DFT results

At the GGA-PBEsol level, NaCl-type GaTe (+0.75% biaxial strain in the (001) plane) (remark: without LO-TO splitting) shows a highest phonon wavenumber at q = 0 (without LO–TO splitting) of 106 cm^-1. In experiments on unstrained GaTe (C2/m), the highest zone-centre phonon is 284 cm⁻¹ (Raman scattering). At the r²SCAN level, Mg3La3Cu2AuZn3 (Imm2, orthorhombic) shows an average distance between Au and its 8 nearest neighbours of 3.059 Å.